When Mg3Al2N4 (C2/c) is calculated with PBE, the volume is 11.1 Å³/atom.
We ran LDA on InGaAl2P4 (P1) and found that its volume is 21.1 Å³/atom.
We ran PBEsol on La2GeSiO7 (Cm) and found that its volume is 15.1 Å³/atom.
Experiment gives unstrained BeO (P63mc) a volume of 6.90 Å³/atom (diffraction). When BeO (F-43m) (+0.8% biaxial strain in the (111) plane) is calculated with PET-OMat-S (machine-learned potential), the volume is 7.2 Å³/atom.